HfTa2Se6 [#12], sheet, layer number N = 1 | HISS | work function: 5.05 eV
α-Ti [P63/mmc], (10-11) surface, 15.4 Å film | HSE06 hybrid DFT | work function: 3.70 eV; vs observed: Ti (P63/mmc): work function 4.33 eV
Hf6GaP2 [#189], (10-10) facet, film thickness 12.3 Å | r2SCAN meta-GGA | work function: 3.76 eV
CoNi3 [#187], (11-20) facet, film thickness 3.7 Å | HSEsol (remark: doubtful: the cells may be in different spin or electronic states, so their differences needn't come from the stated change) | work function: 4.33 eV
Pt2Ag, (11-20) film, ~12 Å thick ({110} of the parent cubic lattice), outermost Ag replaced by Cu | r2SCAN meta-GGA | work function: 5.04 eV
ordered Ba0.5Ca0.5Au [#123], (110) facet, film thickness 8.0 Å | AM05 | work function: 1.92 eV
SrPt2InSb [#11], (100) facet, film thickness 9.4 Å | r2SCAN meta-GGA | work function: 3.88 eV
ZrTiMo2C4 [#12], (010) facet, film thickness 4.6 Å | r2SCAN meta-GGA | work function: 3.95 eV
Mg4Rh2Ag3 [P-3m1], (0001) surface, 8.4 Å film | r2SCAN+rVV10 | work function: 4.19 eV
Sc3Co2Zn [#123], (101) facet, film thickness 8.9 Å | r2SCAN meta-GGA | work function: 3.51 eV
Ti2Pd2GaSb [#122], (110) facet, film thickness 6.4 Å | r2SCAN meta-GGA | work function: 4.17 eV
PdNi4, (110) film, about 9 Å thick ({100} on the underlying cubic axes) | r2SCAN meta-GGA | work function: 4.88 eV
SrZn2Sn2 [#11], (100) facet, film thickness 18.7 Å | DFT (PBEsol) | work function: 3.71 eV
SrAg2Zn [R-3m], (11-20) surface, 4.5 Å film | BEEF-vdW | work function: 3.68 eV
Sc5Co4Sn [#123], (110) facet, film thickness 6.5 Å | HSE12s (remark: doubtful) | work function: 3.96 eV
ordered W0.5Mo0.5, (111) film, ≈7 Å thick, W → Ta substitution at the outermost W sites | r2SCAN meta-GGA | work function: 3.71 eV